LiAg₃I₄ [I4̄2m, #121], +3% biaxial strain in the (001) plane
functional: PET-OMAD-S (machine-learned potential)
volume: 34 Å³ per atom

TaNbAs₄ [Cm, #8], +3% uniaxial strain along [001]
functional: MACE-MPA-0 (machine-learned potential)
volume: 18 Å³ per atom

CsRbCdZnF₆ [F4̄3m, #216]
functional: r2SCAN meta-GGA
highest zone-center phonon frequency of the computed cell: 477.9 1/cm
mixing enthalpy with respect to Fm3̄m Rb₂CdZnF₆ and Fm3̄m Cs₂CdZnF₆: 2.895 meV per atom

HfSeH₂ [R3̄m, #166], -3% biaxial strain in the (0001) plane, other dimensions held
functional: HSE06+D3
lowest zone-center optical phonon frequency (negative if imaginary): 50.44 1/cm

rock-salt InSe [Fm-3m], +1.5% biaxial strain in the (001) plane
functional: DFT (PBEsol)
remark: doubtful: the k-mesh, or the interpolation on it, may be too coarse
E_strain: 3.501 meV per atom
mean in-plane stress (negative in compression): 1.184 GPa

aluminium nitride (AlN) [P4₂/mnm, #136], +3% uniaxial strain along [110], other dimensions held
functional: PET-MAD-S 1.6 (machine-learned potential)
E_strain: 9.698 meV per atom
uniaxial stress (tension positive): 9.470 GPa

Au2Sb [Fm-3m]
functional: WC
density of states within about 0.2 eV of the Fermi energy: 0.330 states/eV per atom
Fermi velocity averaged over the Fermi surface: 8.536 10⁵ m/s

La₂Cl₃I₃ [P6̄, #174]
functional: DFT (PBEsol)
lattice parameter along the a axis: 7.997 angstrom
c-axis length: 4.448 angstrom
mass density: 5.155 g/cm³
average nearest-neighbor distance: 3.072 angstrom

HgGaAlS₃Se [P1, #1]
functional: r2SCAN meta-GGA
relative permittivity ε_r (electronic contribution, averaged over directions): 6.020
orientationally averaged refractive index in the long-wavelength limit: 2.454

TaTiZnGa [I4̄m2, #119]
functional: HSE06 hybrid DFT
lowest zone-center optical phonon frequency (negative if imaginary): 137.7 1/cm

ScCu₅ [F4̄3m, #216]
functional: r2SCAN meta-GGA
resistivity ρ at 300 K: 25 μΩ-cm

otavite (cadmium(II) carbonate), at 1.5 GPa
functional: r2SCAN meta-GGA
remark: without LO-TO splitting
ω_max(Γ): 1414 1/cm
experiment: CdCO3 (R-3c) at ambient pressure: highest zone-centre phonon 1393 cm⁻¹ (powder, Raman at ambient conditions)